DFT results

crystal, symmetry, case, method, remark, result, expt.
Ge3SSeTe, "Cm, no. 8", -, PW91, -, cell volume per atom 25 Å³/atom, -
Bi4GeSe4SnTe4, -, "neutral Te vacancy (site 4 of 4) in a sheet, vs. pure elements, 28 atoms/cell", DFT (PBEsol), -, ΔE_f 1.8 eV, -
D03 Fe3Ni, -, -, DFT (PBEsol), -, magnetic moment per atom 2.1 Bohr magnetons per atom, -
CoFe, -, "film, in (110) orientation,, around 10 Å in thickness", DFT (PBE), -, electronic density of states near the Fermi level (within about 0.2 eV) 0.657 states/eV per atom; spin polarization around the Fermi energy -55.18 %; maximum local spin moment 2.848 Bohr magnetons, -
(11-20) CN3Ti4 surface, "R-3m, no. 166", film thickness 6.0 Å, DFT (PBE), -, surface energy σ 2.9 J/m^2, -
AuGe2SbTe5, "P3m1, no. 156", -, PET-OMAD-S (machine-learned potential), -, E_form -0.1 eV atom⁻¹, -
(110) half-Heusler PtSbY surface, -, film thickness 4.6 Å, hybrid DFT (HSE06), -, calculated band gap 0.5 eV, bulk PtSbY (F-43m): band gap = 0.16 eV (high-temperature resistivity)
(010) CdO2Pb surface, "P21/m, no. 11", film thickness 8.0 Å, DFT (PBEsol), -, ionization potential 5.2 eV, -
In3GaP2As2, Fmm2, -, DFT (PBE), -, "highest zone-center phonon frequency of the computed cell 308.9 1/cm; E_mix (ref. In2PAs and Ga2PAs, both P-4m2) 9.063 meV per atom", -
(001) MnP-type NiSi surface, -, film thickness 8.4 Å, PET-OMat-S (machine-learned potential), -, surface energy σ 1.8 J/m^2, -
CdDyLaZn, "F-43m, no. 216", -, SevenNet-l3i5 (machine-learned potential), -, shear modulus (VRH average) 17.64 GPa; E_VRH 47.54 GPa; C11 67.23 GPa; C12 44.17 GPa; C44 23.46 GPa; ν (Hill average) 0.347, -
PtAuSn8, C222, -, PET-MAD-S 1.6 (machine-learned potential), -, minimum optical phonon frequency ω_min at the Γ point (imaginary modes negative) 45.29 1/cm, -
HfSSe, "P3m1, no. 156", "two-dimensional crystal, 2 ML", PET-OMAD-S+D3(BJ) (machine-learned potential), -, energy of cleavage 0.7 J/m^2, -
Si2SnGe, P-4m2, -, WC, doubtful: it includes the strain energy of another functional's geometry, "E_mix (ref. SiSn and SiGe, both F-43m) 34.05 meV per atom", -
(001) cubic NSc surface, -, film thickness 6.8 Å, DFT (PBE), -, surface energy σ 1.2 J/m^2, -
NbO10V3, "Pm, no. 6", -, LAK, -, m_e* 1.31 m0, -
AlNi, "R-3m, no. 166", -, DFT (PBE), -, electronic density of states near the Fermi level (within about 0.4 eV) 0.441 states/eV per atom; Drude plasma energy ħω_p averaged over directions 7.173 eV; free-carrier plasma energy in the ab plane 7.194 eV; intraband plasma energy for polarisation parallel to the c axis 7.129 eV; (ρλ)_avg over directions 7.342 10⁻¹⁶ Ω m²; in-plane ρ_0 × λ (⊥ c) 7.297 10⁻¹⁶ Ω m², -
Mo2Se3Te5W2, -, two-dimensional crystal, vdW-DF-cx, doubtful: it includes the strain energy of another functional's geometry, E_mix (reference: WMoTe4 and WMoSe4 sheets of the same type) 12.63 meV per atom, -
CsPbCl3, Pnma, -, DFT (PBEsol), -, E_form -1.6 eV atom⁻¹, -
Cu, Fm-3m, "(110) surface, 5.0 Å film", DFT (PBEsol), -, mean nearest-neighbour (NN) spacing 2.460 Å; separation of the film's two opposite outermost atomic planes 3.620 Å; smallest interatomic separation 2.460 Å, -
PbSnSSe, R3m, "(11-20) surface, 6.3 Å film", DFT (r2SCAN), doubtful: it includes the strain energy of another functional's geometry, surface energy σ 0.4 J/m^2, -
TiW2, Fmmm, -, DFT (PBEsol), -, electronic density of states near the Fermi level (within about 0.2 eV) 0.976 states/eV per atom; mean Fermi speed 4.629 10⁵ m/s, -
(010) ordered W0.5Mo1.5N surface, "Imm2, no. 44", film thickness 8.5 Å, DFT (PBE), -, mean nearest-neighbour (NN) spacing 2.081 Å; separation of the film's two opposite outermost atomic planes 6.726 Å; smallest interatomic separation 2.004 Å, -
perovskite F3KNi, "Pm-3m, no. 221", "neutral Ni vacancy, supercell size: 40 atoms", PBEsol+U, -, net spin magnetisation per cell 0.000 Bohr magnetons; maximum local spin moment 1.753 Bohr magnetons, -